First-principles data

| formula | space group | functional | V_0 (RPA) [Å³/atom] | expt. |
|---|---|---|---|---|
| SrTh3Bi4 | Cmmm | the RPA on the volume (on r²SCAN's orbitals) | 33.98 | - |
| monoclinic NaAsS2 | P21/c, monoclinic | the RPA on the volume (on PBEsol's orbitals) | 23.04 | volume = 23.13 Å³/atom (diffraction) |
| cubic thorium monotelluride | Pm-3m, cubic | the RPA on the volume (on r²SCAN's orbitals) | 28.26 | volume = 28.02 Å³/atom (diffraction) |
| cubic Li3Rh2Sn3 | Pn-3m, cubic | the RPA on the volume (on r²SCAN's orbitals) | 16.02 | - |
| rhombohedral Ti2Ni2Be15 | R-3m, rhombohedral | the RPA on the volume (on r²SCAN's orbitals) | 9.05 | - |
| Na6Ti2O7 | P2/c | the RPA on the volume (on PBEsol's orbitals) | 14.23 | - |
| orthorhombic ThNi2 | Cmmm, orthorhombic | the RPA on the volume (on r²SCAN's orbitals) | 18.60 | ThNi2 (P6/mmm): volume = 17.34 Å³/atom (diffraction) |
| rhombohedral Bi2GeTe4 | R-3m, rhombohedral | the RPA on the volume (on r²SCAN's orbitals) | 32.09 | volume = 29.61 Å³/atom (diffraction) |